Simulation summary

Q: What does HSE06 give for Cu₄GeHg₂S₄Se₄Si in No. 1 (at 8 GPa)?
A: The a-axis lattice constant is 6.445 Å, the cell length b is 6.482 Å, the unit cell dimension c is 7.758 Å, the theoretical density is 6.408 g/cm³, the average nearest-neighbour interatomic distance is 2.246 Å and the shortest Ge nearest-neighbour distance is 2.190 Å.

Measurements on C10H8Cl2CuI2N2 (P-1) find a = 4.01, b = 8.489, c = 10.14 Å (single crystal, 120 K, single-crystal X-ray diffraction, on the paper's own axes).
Q: What does r2SCAN+D3(BJ) give for C₁₀H₈Cl₂CuI₂N₂ in No. 2 (+1% uniaxial strain along [100])?
A: The a-axis lattice constant is 4.076 Å, the cell length b is 8.350 Å, the unit cell dimension c is 10.05 Å, the theoretical density is 2.686 g/cm³, the average nearest-neighbour interatomic distance is 1.341 Å and the shortest C nearest-neighbour distance is 1.081 Å.